Computed values

r2SCAN+SOC gives HfTaNb2Ge2 (I4mm) a density of electronic states g(E) within roughly 0.2 eV on either side of the Fermi level of 0.341 states/eV per atom.
LDA predicts that BeO (beryllium oxide) (Fm-3m) has an atomic volume of 5.8 Å^3/atom. When BeO (P63mc) is measured, the volume is 6.90 Å³/atom (diffraction).
r2SCAN predicts that Ag2HgGeTe4 (I-4) (+1.5% biaxial (001) strain at constant perpendicular cell length) has a softest optical mode frequency at q = 0 (negative if unstable) of 23.15 cm^-1.
r2SCAN predicts that Sn4PbGeSi2 (Cm) has an atomic volume of 30.0 Å^3/atom.
PBEsol gives CsNO3 (cesium nitrate) (R32) (remark: without LO-TO splitting) an ω_max(Γ) of 1356 cm^-1.
GAM gives the Mn-Cu-In compound MnCu4In (F-43m) a density of electronic states g(E) within roughly 0.2 eV on either side of the Fermi level of 0.411 states/eV per atom, a degree of spin polarisation around E_F of 9.21 % and a maximum atom-resolved spin moment of 4.160 Bohr magnetons. As measured, MnCu4In (P63mc) has an ordered moment of 4.5 μB (for Mn, at 22 K, by neutron diffraction).
PET-MAD-S 1.6 (machine-learned potential) predicts that the Ba-Mg-Zn compound BaMg2Zn2 (I4/mmm) has a softest optical mode frequency at q = 0 (negative if unstable) of 90.96 cm^-1.
r2SCAN gives AlB2-type manganese diboride (P6/mmm) (under +3.38% shear between [0001] and [11-20]) a net spin moment of 0.00 μB per atom. Experiment gives unstrained MnB2 (AlB2 type, P6/mmm) a saturation moment per atom of 0.0833 μB (bulk magnetic measurements).
PBEsol predicts that the Co-Au-Cu compound Co2AuCu (P4/mmm) has an elastic constant C12 of 179.9 GPa, an elastic constant C13 of 160.7 GPa, an elastic constant C33 of 250.3 GPa, an elastic constant C44 of 112.3 GPa, a maximum atom-resolved spin moment of 1.734 Bohr magnetons and a Poisson's ratio (Voigt–Reuss–Hill average) of 0.335.
LDA gives GaAl3Sb3As (Pm) a m_e* of 0.06 m₀.
PBEsol gives the Ir-Al compound Ir2Al3 (P-3m1) a density of electronic states g(E) within roughly 0.2 eV on either side of the Fermi level of 0.526 states/eV per atom.
r2SCAN gives MgPdAgIn (F-43m) an atomic volume of 17.6 Å^3/atom.
HSE06 predicts that the Mo-Cu compound MoCu3 (Pm-3m) (remark: not the ground state; doubtful) has an atomic volume of 13.7 Å^3/atom.
r2SCAN predicts that CaAs2 (calcium arsenide) (P2_1/m) has an atomic volume of 23.1 Å^3/atom.
HSE06 predicts that T-yttrium niobate has a theoretical energy band gap of 5.59 eV. Experiment gives YNbO4 (C2/c) a band gap of 4.1 eV.
LDA gives SiGe3 (Imm2) (remark: doubtful: it includes the strain energy of another functional's geometry) a formation energy from the elements of 0.03 eV atom⁻¹.